DFT results

When tetragonal lanthanum copper oxysulfide (No. 129) is calculated with GGA-PBE, the calculated band gap Eg is 1.67 eV. In experiments on it, the band gap is 3.1 eV (298 K).
We ran revTPSS on chalcopyrite zinc silicon phosphide and found that its C33 is 135 GPa, its C44 is 69.7 GPa and its C66 is 67.4 GPa.
When BaLa2In2Se7 (Pbam) is calculated with SCAN, the volume is 28.0 Å³/atom.
We ran r2SCAN+D3 on C40 chromium disilicide and found that its E_form is -0.33 eV per atom. When it is measured, the formation enthalpy is -24 kcal/mol, or -0.347 eV/atom (C40).
We ran PBE+U on FeAl2O4 (Fd-3m) and found that its volume is 10.0 Å³/atom. When FeAl2O4 (Fd-3m) is measured, the volume is 9.69 Å³/atom (diffraction).
We ran vdW-DF3-opt2 on dimorphite (tetraarsenic trisulfide) and found that its E_form is -0.10 eV per atom.
When orthorhombic I (Cmce) is calculated with RPBE (remark: it relaxed far from the starting structure), the electronic dielectric constant is 5.60.
When rock-salt LaS (Fm-3m) is calculated with r2SCAN+rVV10, harmonic (remark: without LO-TO splitting), the highest phonon wavenumber at q = 0 (without LO–TO splitting) is 264 cm⁻¹.
When 1T-vanadium diselenide (No. 164) is calculated with PBE0, the local spin moment on V is 1.23 Bohr magnetons.
We ran HSE06+D3 on TbPO4 (I41/amd) and found that its G (polycrystalline average) is 65.5 GPa, its E (polycrystalline average) is 173 GPa, its isotropic Poisson ratio ν is 0.320, its C11 is 304 GPa, its C12 is 31.5 GPa and its C13 is 103 GPa.
We ran r2SCAN+D4 on monoclinic FeTe₂O₅Br (No. 14) and found that its volume is 16.7 Å³/atom. In the lab, it shows a volume of 16.67 Å³/atom (291 K, diffraction).
When HfAu (P4/nmm) (on the r2SCAN structure) is calculated with RPA, the E_form is -0.53 eV per atom.
When monoclinic tungsten tetrachloride (No. 12) is calculated with r2SCANh, the E_form is -1.03 eV per atom. Experiment gives WCl4 (C2/m) a formation enthalpy of -443 kJ/mol (298 K).
We ran HSE06 on hashemite (barium chromate) and found that its volume is 15.6 Å³/atom. In the lab, BaCrO4 (Pnma) shows a volume of 15.38 Å³/atom (diffraction).
We ran r²SCAN on cubic silver molybdate (No. 227) (remark: the highest polar mode's) and found that its Γ-point TO mode frequency is 783 cm⁻¹.
When orthorhombic cobalt orthosilicate (No. 62) is calculated with GGA-PBEsol, the C33 is 292 GPa, the C44 is 66.5 GPa and the C66 is 42.9 GPa.